Simulation summary

Calculations on Mo$_4$Pd$_3$Au (P4mm) with PBEsol yield a net spin moment of 0.00 μB per atom.

With PBEsol ΔSCF, scaled to measurement, we obtain for CaAl$_2$SiO$_6$ (P2$_1$/c) an est. first 4f-to-5d transition energy of Ce(III) in absorption of 3.60 eV.

Calculations on the (110) surface of MnGa4Al (I4/mcm) with RPBE yield a DFT-RPBE adsorption energy E$_{ads}$ of N of -0.10 eV.

With r²SCAN, we obtain for CuAl (Pnma) a volume per atom of 13.3 Å³/atom. Experiment gives CuAl (C2/m) a volume of 14.03 Å³/atom (diffraction).

With r²SCAN, we obtain for Mn4Pd (I4/m) a largest site-resolved magnetic moment of 3.92 Bohr magnetons, a μ_0M_s of 0.00 T, a modulus of the electron spin polarization P(E$_F$) of 0.00 % and an E(lowest non-FM order) − E(FM) of -263 meV per magnetic atom.

Calculations on Hf$_2$Sn (C2/m) with r²SCAN yield a bulk modulus B$_0$ of 116 GPa.

With r²SCAN, we obtain for the (001) surface of InTaO3 (C2/m) (remark: may be polar) an E$_{surf}$ of 0.67 J/m2.

With r²SCAN, we obtain for LaIn3 (Pm-3m) a mass density of 7.41 g/cm^3, an energy relative to competing phases of 10 meV per atom, a crystal binding energy relative to isolated atoms of 3.37 eV atom⁻¹ and a density of states at the Fermi level of 0.58 per eV per atom.

Calculations on CsPaAsP (R$\bar{3}$m) with r²SCAN yield a volume per atom of 32.2 Å³/atom.

Calculations on Ni$_7$RhAs$_7$Se$_8$S (P1) with r²SCAN yield a volume per atom of 16.8 Å³/atom.

With r²SCAN, we obtain for orthorhombic Ti4PdZnGa10 (Pmmm) a modulus of rigidity (G) of 70 GPa and a Young's modulus of 175 GPa.

With r²SCAN+rVV10, we obtain for TlAsO2 (P21/c) a mass density of 7.23 g/cm^3 and a crystal binding energy relative to isolated atoms of 3.95 eV atom⁻¹.

With r²SCAN+rVV10, we obtain for Pb$_2$LaCl$_2$F$_5$ (C2/m) a formation energy of -3.02 eV atom⁻¹.

With r²SCAN, we obtain for Zr2Tl2N (P-3m1) a mass density of 10.40 g/cm^3, a crystal binding energy relative to isolated atoms of 4.81 eV atom⁻¹ and a density of states at the Fermi level of 0.593 per eV per atom.

Calculations on BaPdCl$_4$ (Cmc2$_1$) with HSE06 yield a computed min. direct gap of 3.18 eV, a computed band gap including spin-orbit coupling of 3.02 eV, a mass density of 3.65 g/cm^3 and an energy relative to competing phases of 49 meV per atom.

With r²SCAN, we obtain for the (101) surface of Y4GeS4 (C2/m) an electron work function of 3.70 eV.

With r²SCAN, we obtain for Pr$_3$Y$_2$Pt$_3$ (P6$_3$/mcm) (remark: 4f moments left out) a net spin moment of 0.00 μB per atom.

With the study of doping limits (r²SCAN+rVV10, against HSE06's band edges), we obtain for K2Sn2O3 (I213) a p-type Fermi-level pinning energy above the valence-band maximum of -1.19 eV and a depth of the n-type pinning level below the bottom of the conduction band of 0.12 eV.

Calculations on the point defect H$_{i}$ in Ba$_3$BiBO$_3$ (P6$_3$/mmc) with the study of a defect (r²SCAN, against HSE06's band edges) yield an E$_f$(defect) at E$_F$ = (E$_V$ + E$_C$)/2 for the most favorable chemical potentials of 1.27 eV.

With r²SCAN, we obtain for CdSe$_3$I$_2$ (P$\bar{1}$) a computed VBM–CBM gap of 1.52 eV.

Calculations on ZrZnPb (P6$_3$/mmc) with r²SCAN yield a formation energy of -0.04 eV atom⁻¹.

Calculations on NaMnZnIn$_{14}$As$_{16}$ (C2) with r²SCAN yield a volume per atom of 27.4 Å³/atom.

Calculations on NiPt$_3$Si$_2$ (P$\bar{4}$m2) with r²SCAN yield a mass density of 14.05 g/cm^3, a crystal binding energy relative to isolated atoms of 5.80 eV atom⁻¹ and a density of states at the Fermi level of 0.113 per eV per atom.

Calculations on monoclinic Li6ZnGeSi2Te2Se8 (P2_1, No. 4) with r²SCAN+rVV10 yield a net spin moment of 0.00 μB per atom.

Calculations on Mg$_4$Ir$_7$Ge$_6$ (Im$\bar{3}$m) with r²SCAN yield a modulus of rigidity (G) of 83 GPa and a Young's modulus of 216 GPa.

With r²SCAN, we obtain for the (221) surface of VNi12CuZn2 (P4/mmm) an electron work function of 4.93 eV.

Calculations on TiMnCo2Sb2 (I-42d) with r²SCAN yield a mass density of 7.67 g/cm^3, an energy relative to competing phases of 50 meV per atom, a crystal binding energy relative to isolated atoms of 4.12 eV atom⁻¹ and a density of states at the Fermi level of 0.47 per eV per atom.

With HSE06, we obtain for scheelite-type HfGeO$_4$ a computed VBM–CBM gap of 6.24 eV.

Calculations on InAsTe3 (P21/m) with r²SCAN+rVV10 yield a volume per atom of 30.1 Å³/atom.

Calculations on Sr$_{19}$In$_{13}$ (P4/m) with r²SCAN yield a modulus of rigidity (G) of 10 GPa and a Young's modulus of 26 GPa.

Calculations on NaCu6O8 (Fm-3m) with r²SCAN yield a net spin moment of 0.20 μB per atom.

With r²SCAN, we obtain for Cu$_2$SiS$_3$ (Cmc2$_1$) a volume per atom of 17.5 Å³/atom.